## SnSi2O6 [C2]
DFT-PBE results
volume per atom: 14.9 A^3/atom

## MoV₃O₈ [Cm, monoclinic], at 9 GPa
DFT-r2SCAN results
volume per atom: 10.9 A^3/atom

## C [Fmmm, orthorhombic], +2% uniaxial strain along [100]
GFN1-xTB (tight binding) results
volume per atom: 8.7 A^3/atom
measured: unstrained C (Fmmm): volume 8.74 Å³/atom (diffraction)

## Sr₂HfTiO₆ [P4/mmm, tetragonal], +1.5% uniaxial strain along [110]
DFT-PBEsol results
volume per atom: 13.0 A^3/atom